DFT results

r²SCAN+rVV10 predicts that trigonal Ca2SBr2 in P-3m1 has a computed E_g^dir of 4.53 eV.
hybrid DFT (HSE06) gives Li6CaPb2O6 in R-3 a computed E_g^dir of 3.42 eV.
hybrid DFT (HSE06) gives Rb2Te5 in Cmcm a computed E_g^dir of 0.66 eV and a computed band gap in the presence of spin-orbit coupling of 0.59 eV.
hybrid DFT (HSE06) gives monoclinic rubidium zinc titanium oxide Rb2ZnTiO4 in P2_1 a computed E_g^dir of 5.49 eV.
hybrid DFT (HSE06) gives rhombohedral sodium silver indium fluoride Na2AgInF6 in R3 a computed E_g^dir of 4.63 eV, a ρ_calc of 4.34 g/cm3 and a ΔE vs. competing phases of 3 meV per atom.
r²SCAN+rVV10 gives orthorhombic GaSCl in Pmn2_1 a computed E_g^dir of 3.14 eV.
hybrid DFT (HSE06) gives orthorhombic TlIn3I2Br2 in Pmm2 a computed E_g^dir of 1.76 eV.
hybrid DFT (HSE06) predicts that hexagonal sodium strontium arsenide NaSrAs in P-62m has a computed E_g^dir of 1.60 eV.
hybrid DFT (HSE06) gives Li2MgCdSb2 in I-42d a computed E_g^dir of 1.60 eV.
hybrid DFT (HSE06) predicts that Ba3Ho4O9 in R32 (remark: 4f levels left out) has a computed E_g^dir of 4.74 eV.
hybrid DFT (HSE06) predicts that tetragonal lithium vanadium sulfide Li3VS4 in I-42m has a computed E_g^dir of 2.80 eV.
DFT (r2SCAN) gives tetragonal potassium copper cadmium sulfide KCuCdS2 in I-4m2 a computed E_g^dir of 1.29 eV.
Measurements on GeS (Pnma) find a smallest direct gap of 1.6 eV (single crystal, room-temperature absorption). hybrid DFT (HSE06) gives monoclinic GeS in C2/m a computed E_g^dir of 2.04 eV.
hybrid DFT (HSE06) predicts that monoclinic barium silver copper oxide Ba3AgCuO5 in C2/c has a computed E_g^dir of 1.61 eV.
hybrid DFT (HSE06) predicts that cubic cesium lead tin bromide Cs2PbSnBr6 in Fm-3m has a computed E_g^dir of 1.39 eV.
Experiment gives Cs3Sb2Br9 (P-3m1) an optical gap of 2.3 eV (powder). hybrid DFT (HSE06) gives trigonal Cs3Sb2Br9 in P-3m1 a computed E_g^dir of 2.38 eV.
Experiment gives LiBO2 (P21/c) an optical gap of 7.56 eV (vacuum-UV transmission cutoff). hybrid DFT (HSE06) predicts that tetragonal LiBO2 in I-42d has a computed E_g^dir of 9.29 eV.
hybrid DFT (HSE06) predicts that Mg2SbN3 in C2/m has a computed E_g^dir of 3.54 eV.
In the lab, LaScO3 (Pnma) shows a band gap of 6.0 eV (onset of optical conductivity). hybrid DFT (HSE06) gives orthorhombic LaScO3 a computed E_g^dir of 5.85 eV.
vdW-DF3-opt2 predicts that tetragonal CaPbClF3 in P4/nmm has a computed E_g^dir of 3.89 eV.
hybrid DFT (HSE06) predicts that monoclinic gallium aluminum selenide GaAlSe3 in Cc has a computed E_g^dir of 2.43 eV.
rev-vdW-DF2 gives monoclinic rubidium iodide RbI3 in C2/m a computed E_g^dir of 0.26 eV.
hybrid DFT (HSE06) predicts that rhombohedral CsTa(BO3)2 in R-3m has a computed E_g^dir of 4.57 eV, a ρ_calc of 4.91 g/cm3 and a ΔE vs. competing phases of 21 meV per atom.
hybrid DFT (HSE06) predicts that cubic rubidium rhodium indium hydride Rb2RhInH6 in Fm-3m has a computed E_g^dir of 1.65 eV, a ρ_calc of 4.35 g/cm3 and a ΔE vs. competing phases of 97 meV per atom.